DFT results

crystal; space group; case; theory; remark; result; measured
Cu2GeTe3; #8; niobium incorporated on the germanium sublattice, 1 in 5; r²SCAN; -; "a 7.335 angstrom; lattice parameter b 12.67 angstrom; c 4.283 angstrom; mean dopant–neighbour distance over the 4 closest atoms 2.655 angstrom; relative change in volume per atom 0.591 %"; -
GaBNP; P3m1; (11-20) surface, 6.4 Å film; MS0; -; electron affinity (EA) 3.6 eV; -
Sc3Sn5 intermetallic; #189; -; MS2; -; near-Fermi-level density of states (DOS, window half-width ≈ 0.4 eV) 0.747 states/eV per atom; -
zircon-type YbAsO4; -; -; HSE06; -; "modulus of rigidity (Hill average) 69.91 GPa; VRH Young's modulus 182.9 GPa; elastic tensor component C11 276.0 GPa; elastic tensor component C12 53.07 GPa; elastic tensor component C13 110.7 GPa; elastic tensor component C33 364.4 GPa"; -
CaAuGa intermetallic; #12; -; PBEsol; -; V/N 21 A^3/atom; CaAuGa (Pnma): volume = 21.31 Å³/atom (diffraction)
Ti3MoRu2; P4/mmm; -; PBEsol; -; "near-Fermi-level density of states (DOS, window half-width ≈ 0.2 eV) 0.686 states/eV per atom; modulus of rigidity (Hill average) 88.72 GPa; VRH Young's modulus 234.2 GPa; elastic tensor component C11 363.6 GPa; elastic tensor component C12 157.6 GPa; elastic tensor component C13 135.9 GPa"; -
HgZnO2; I-42d; Ag substituting for Hg, 1 in 8; PBEsol; -; "total spin moment m_s of the cell 0.958 μB; max. atomic spin moment m_s 0.265 μB"; -
MgSiO3 ilmenite; -; gallium incorporated on the silicon sublattice, 1 in 8; WC; doubtful: it includes the strain energy of another functional's geometry; energy of substitution 5.0 eV; -